NiNbGe2 (space group P4/nmm); r2SCAN; ΔHf: -0.37 eV/atom
V2W2B3C (space group Cm, no. 8); vdW-DF-cx (remark: doubtful: it includes the strain energy of another functional's geometry); ΔHf: -0.46 eV/atom
LaAu4AgGa2 (space group R-3m); PET-OMAD-S (machine-learned potential); ΔHf: -0.37 eV/atom
Mg6In2Ga (space group P-62m, no. 189); r²SCAN+SOC (remark: doubtful: it includes the strain energy of another functional's geometry); ΔHf: -0.14 eV/atom
Tl2SnF2Cl4 (space group C2/m, no. 12); rev-vdW-DF2; ΔHf: -1.55 eV/atom
W3Mo2S5Se5 (space group Cm, no. 8), two-dimensional (2D) nanosheet, 1 layer; r²SCAN+D3(BJ); ΔHf: -0.76 eV/atom
Fr5Br2I3 (space group C2/m, no. 12); r2SCAN; ΔHf: -1.91 eV/atom
Cu2ZnGeTe2Se2 (space group Fmm2, no. 42); vdW-DF3-opt2 (remark: doubtful: it includes the strain energy of another functional's geometry); ΔHf: -0.20 eV/atom
Ni3Sn4 (space group R-3m, no. 166); HSE06 (remark: doubtful: it includes the strain energy of another functional's geometry); ΔHf: -0.23 eV/atom [observed: Ni3Sn4 (C2/m): formation enthalpy = -177.3 kJ/mol, or -0.2625 eV/atom]
CaTaNO2 (space group I4/mcm, no. 140); PBEsol; ΔHf: -2.46 eV/atom
Lu2NbVO8 (space group I-4m2, no. 119); LDA; ΔHf: -3.35 eV/atom
SiGe2 (space group C2221); PBEsol; ΔHf: 0.13 eV/atom
Co2Se2BrCl (space group P-1); SCAN+rVV10 (remark: doubtful: it includes the strain energy of another functional's geometry); ΔHf: -0.63 eV/atom
Be3ZnCd2Se3Te3 (space group P31m, no. 157); MACE-MPA-0 (machine-learned potential); ΔHf: -0.53 eV/atom
Ca6Sn2O (space group Fm-3m, no. 225); r2SCAN; ΔHf: -1.23 eV/atom
FeCoPt6Cu8 (space group P-1, no. 2); PET-OMat-S (machine-learned potential); ΔHf: -0.10 eV/atom
MgNbZn2 (space group P4/mmm, no. 123); r2SCAN; ΔHf: -0.09 eV/atom
Na3Ca2BiO6 (space group Fddd, no. 70); r2SCAN; ΔHf: -2.16 eV/atom
ThTlTe2Br (space group P2_1/m, no. 11); PET-OMat-S (machine-learned potential); ΔHf: -1.14 eV/atom
Cu4SiGeTe6 (space group Cm, no. 8); BLYP; ΔHf: -0.06 eV/atom
Sc2HfRu3 (space group P4/mmm, no. 123); rev-vdW-DF2 (remark: doubtful: it includes the strain energy of another functional's geometry); ΔHf: -0.69 eV/atom
Mg2HfGeO6 (space group R3, no. 146); RPA@r²SCAN; ΔHf: -2.89 eV/atom
Au4Li3 (space group Immm, no. 71); r2SCAN; ΔHf: -0.48 eV/atom
Nb6Mo2CoNi3Cu4 (space group Fmm2, no. 42); SevenNet-l3i5 (machine-learned potential) (remark: doubtful: it relaxed to a cell whose proportions differ from the given one's by over 8%); ΔHf: -0.02 eV/atom
Ag2Ga2SSe3 (space group C2, no. 5); BEEF-vdW (remark: doubtful: it includes the strain energy of another functional's geometry); ΔHf: -0.47 eV/atom
Sc3RhNi2SiGe2 (space group Amm2, no. 38); r2SCAN; ΔHf: -0.93 eV/atom
Pd2AuTe6 (space group P-31m, no. 162); r2SCAN; ΔHf: -0.24 eV/atom
Mg2Ti4CN (space group P-3m1, no. 164); PET-MAD-S 1.6 (machine-learned potential); ΔHf: -0.82 eV/atom
Ca3Ga2Ge4 (space group C2/m, no. 12); optPBE-vdW (remark: doubtful: it includes the strain energy of another functional's geometry); ΔHf: -0.51 eV/atom
InGaSe2 (space group Pmma, no. 51), two-dimensional (2D) nanosheet, 1 layer; rVV10; ΔHf: -0.43 eV/atom
Zr2SiGeO8 (space group I-4m2); BLYP; ΔHf: -2.95 eV/atom
Mg12S10TeSe (space group C2, no. 5); PET-OMAD-S (machine-learned potential); ΔHf: -1.34 eV/atom